First-principles data

According to PBEsol, cubic SrTiO₃ (at a pressure of 5 GPa) has an average volume per atom of 11.5 Å³/atom. In experiments on SrTiO3 (Pm-3m) at ambient pressure, the volume is 11.85 Å³/atom (diffraction). At the PBEsol level, InAlPSb (space group R3m) (-2% biaxial strain parallel to (0001)) shows an average volume per atom of 26.4 Å³/atom. At the PBE level, ordered Ta₀.₅Nb₀.₅C (space group C2/m) shows an average volume per atom of 11.2 Å³/atom. According to PBE, 3C-SiC (ε_[110] = +1.5%, uniaxial) has an average volume per atom of 10.6 Å³/atom. Experiment gives unstrained SiC (F-43m) a volume of 10.35 Å³/atom (diffraction). At the PBEsol level, cotunnite (PbCl2) (space group Pnma) (+1.5% biaxial strain in the (010) plane) shows an average volume per atom of 25.8 Å³/atom. In the lab, unstrained PbCl2 (Pnma) shows a volume of 25.91 Å³/atom (diffraction). According to rev-vdW-DF2, MgPbO₂ (space group P4mm) has an average volume per atom of 18.0 Å³/atom. At the r2SCAN level, antiperovskite Cr₃GaN (space group Pm-3m) (-3.6% biaxial strain parallel to (001)) shows an average volume per atom of 10.4 Å³/atom. At the r2SCAN level, orthorhombic LaMnO₃ (-1.6% biaxial strain parallel to (001)) shows an average volume per atom of 11.8 Å³/atom. Experiment gives unstrained LaMnO3 (Pnma) a volume of 12.12 Å³/atom (diffraction).